Calculations on tetragonal NbNO (I41md) (under 16 GPa) with GW (G₀W₀@PBEsol) yield a calculated band gap E_g of 1.74 eV. In experiments on NbNO (P21/c), the band gap is 2.1 eV (film). With DFT-r2SCAN, we obtain for tetragonal TaZrSr2O6 (P4/mmm) (lattice fixed to that of Ba2ZrTaO6) a calculated band gap E_g of 0.00 eV.